First-principles data

At the PET-OMat-S (machine-learned potential) level, In$_{5}$CdFe (space group Ama2) (remark: without LO-TO splitting) shows a highest phonon wavenumber at q = 0 (without LO–TO splitting) of 188 1/cm.

At the mBEEF level, Ba2IrPdO6 (space group Fm-3m) shows an average volume per atom of 13.7 A^3/atom.

According to GGA-PBEsol, Ti$_{4}$NO (space group I4$_{1}$md) has a heat of formation of -1.70 eV atom⁻¹.

According to SOGGA, Zr4Ti4CdAg3 (space group I4mm) (on the lattice of Zr4Ti4CuAg3) has a density of states within about 0.4 eV of the Fermi energy of 0.875 states/eV per atom.

According to HSE06 hybrid DFT, tin monosulfide (space group P2$_{1}$/m) (+3% isotropic strain within the (010) plane) has a calculated VBM–CBM gap of 0.85 eV. As measured, unstrained SnS (herzenbergite, Pnma) has a band gap of 1.1 eV (indirect).

According to PET-OMAD-S (machine-learned potential), Cu$_{3}$Ti (space group Fm$\bar{3}$m) (remark: without LO-TO splitting) has a highest phonon wavenumber at q = 0 (without LO–TO splitting) of 270 1/cm.

At the PET-OMat-S (machine-learned potential) level, Co$_{2}$Ge$_{3}$ (space group C2/c) shows a lowest zone-center optical phonon frequency (negative if imaginary) of 81.63 1/cm.

According to revTPSS, Co2AlSi2 (space group P-3m1) (-3% biaxial strain in the (0001) plane, other dimensions held) has a density of states within about 0.2 eV of the Fermi energy of 0.260 states/eV per atom.

At the r2SCANh level, RhCoAgF$_{6}$ (space group P312) shows a maximum site-projected spin moment of 2.784 μ_B and a 50th-percentile optical transition energy of 9.000 eV.

According to PET-OMat-S (machine-learned potential), CdCa$_{5}$ (space group C2/m) has a heat of formation of -0.10 eV atom⁻¹.

According to HSE06 hybrid DFT, Sc2PdSb3 (space group P-4m2) has a calculated VBM–CBM gap of 0.00 eV.

According to WC, Au$_{3}$Mn$_{2}$ (space group I4/mmm) has a density of states within about 0.2 eV of the Fermi energy of 0.442 states/eV per atom, a spin polarization ratio near the Fermi energy of -27.17 % and a maximum site-projected spin moment of 3.904 μ_B.

According to r2SCAN meta-GGA, CuBSSe (space group Cc) (+0.8% isotropic strain within the (100) plane) has a 50th-percentile optical transition energy of 5.398 eV, an energy relative to the unstrained structure of 1.293 meV per atom and a half-trace of the in-plane stress tensor (compression negative) of 1.807 GPa.

At the r2SCAN meta-GGA level, MnPt (space group P4/mmm) (+1.5% axial strain in the [100] direction) (remark: doubtful: the run may have ended in a false, metastable or unconverged electronic or spin state) shows a density of states within about 0.4 eV of the Fermi energy of 0.352 states/eV per atom and a maximum site-projected spin moment of 3.915 μ_B. Measurements on unstrained MnPt (P4/mmm) find an ordered moment of 4.3 μB (powder, for Mn, 295 K, neutron diffraction).

According to MACE-MPA-0 (machine-learned potential), Zr2MnIr2CoAl2 (space group P-4m2) (remark: without LO-TO splitting) has a highest phonon wavenumber at q = 0 (without LO–TO splitting) of 305 1/cm.

At the LDA (VWN) level, PoPBr (space group P3m1) shows an electron band mass of 0.15 mₑ.

According to r2SCAN meta-GGA, GaCo$_{3}$Fe$_{2}$ (space group P$\bar{3}$m1) ((0001) plane strained biaxially by +3%, remaining dimensions unchanged) has a density of states within about 0.4 eV of the Fermi energy of 0.360 states/eV per atom, a spin polarization ratio near the Fermi energy of -8.91 % and a maximum site-projected spin moment of 3.010 μ_B.

According to GGA-PBEsol, MnNi5Cu6 (space group Immm) has a bulk modulus of 188 GPa.

According to r2SCAN+D3(BJ), Ag2IrCl6 (space group R-3) has a bulk modulus of 23 GPa.

According to HSE06 hybrid DFT, CuBS2 (space group P21) (+1.5% uniaxial strain along [001]) has a calculated E$_{g}$^dir of 2.273 eV, a hole conductivity effective mass (directional harmonic mean) of 1.353 mₑ, an energy relative to the unstrained structure of 1.495 meV per atom and a stress along the uniaxial loading direction (positive for tension) of 1.988 GPa. In the lab, unstrained CuBS2 (I-42d) shows a band gap of 3.61 eV (powder, UV-Vis diffuse reflectance).

At the r2SCAN meta-GGA level, AlPtLaO$_{6}$ (space group P312) shows an a-axis lattice constant of 5.075 Å, a c-axis lattice parameter of 5.214 Å, a density of 6.525 g cm⁻³ and an average nearest-neighbor distance ⟨d$_{NN}$⟩ of 1.962 Å.

At the PET-OMat-S (machine-learned potential) level, Sr2Si3 (space group Cmcm) (+2.4% biaxial strain in the (001) plane) shows an average volume per atom of 25.5 A^3/atom.

According to r2SCAN meta-GGA, AuPbSeF (space group P4/nmm) has a hole conductivity effective mass (directional harmonic mean) of 0.468 mₑ, a Voigt–Reuss–Hill shear modulus of 23.31 GPa, a VRH Young's modulus of 63.02 GPa, a single-crystal elastic constant C11 of 112.8 GPa and a single-crystal elastic constant C12 of 59.29 GPa.

At the GGA-PBEsol level, AuMgSb (space group F$\bar{4}$3m) (-1% isotropic strain within the (001) plane) shows a lowest zone-center optical phonon frequency (negative if imaginary) of 125.7 1/cm.